| Formula | Symmetry | System | Theory | Result | observed |
|---|---|---|---|---|---|
| TiZrHfSe₆ | P312 | at 1.5 GPa | r2SCAN+D3(BJ) | unit-cell parameter a 6.360 angstrom; cell parameter along the c axis 5.975 angstrom; density ρ 6.279 g/cm3; average nearest-neighbor distance 2.588 angstrom; shortest Ti nearest-neighbour distance 2.569 angstrom; maximum distance from Ti to its first-shell neighbors 2.569 angstrom | - |
| InZrSc₂ | P4/mmm | -1% (001) biaxial strain | DFT-r2SCAN | unit-cell parameter a 3.310 angstrom; cell parameter along the c axis 8.406 angstrom; density ρ 5.337 g/cm3; average nearest-neighbor distance 3.124 angstrom; shortest Sc nearest-neighbour distance 3.103 angstrom; maximum distance from Sc to its first-shell neighbors 3.310 angstrom | - |
| NbNi2 | Cmcm | +1.6% biaxial strain in the (001) plane | DFT-r2SCAN | unit-cell parameter a 7.928 angstrom; b-axis lattice constant 4.563 angstrom; cell parameter along the c axis 4.371 angstrom; density ρ 8.833 g/cm3; average nearest-neighbor distance 2.542 angstrom; shortest Ni nearest-neighbour distance 2.542 angstrom | - |
| Zr₂P₂O | C2/m | -2% (100) biaxial strain | DFT-r2SCAN | unit-cell parameter a 11.63 angstrom; b-axis lattice constant 5.131 angstrom; cell parameter along the c axis 6.967 angstrom; density ρ 4.697 g/cm3; average nearest-neighbor distance 2.263 angstrom; shortest O nearest-neighbour distance 2.042 angstrom | - |
| two-layer pseudowollastonite (CaSiO₃) | - | -1% (001) biaxial strain | DFT-r2SCAN | unit-cell parameter a 11.69 angstrom; b-axis lattice constant 6.777 angstrom; cell parameter along the c axis 10.58 angstrom; density ρ 2.957 g/cm3; average nearest-neighbor distance 1.740 angstrom; shortest O nearest-neighbour distance 1.586 angstrom | unstrained CaSiO3 (pseudowollastonite, C2/c): density = 2.9 g/cm³ |
| ZnS | P6₃mc | at 10 GPa | DFT-r2SCAN | unit-cell parameter a 3.682 angstrom; cell parameter along the c axis 42.14 angstrom; density ρ 4.578 g/cm3; average nearest-neighbor distance 2.255 angstrom; shortest S nearest-neighbour distance 2.254 angstrom; maximum distance from S to its first-shell neighbors 2.259 angstrom | ZnS (wurtzite, P63mc) at ambient pressure: density = 4.0859 g/cm³ (298 K, X-ray diffraction) |
| Ca₂BaPSb | P4mm | - | DFT-r2SCAN | unit-cell parameter a 5.241 angstrom; cell parameter along the c axis 6.993 angstrom; density ρ 3.200 g/cm3; average nearest-neighbor distance 2.925 angstrom | - |
| FeCeGe₃ | I4mm | under uniaxial strain of +2% in the [001] direction | DFT-r2SCAN | unit-cell parameter a 4.242 angstrom; cell parameter along the c axis 10.09 angstrom; density ρ 7.574 g/cm3; average nearest-neighbor distance 2.435 angstrom; shortest Ge nearest-neighbour distance 2.256 angstrom; maximum distance from Ge to its first-shell neighbors 2.311 angstrom | unstrained FeCeGe3 (I4mm): a = 4.332, c = 9.955 Å |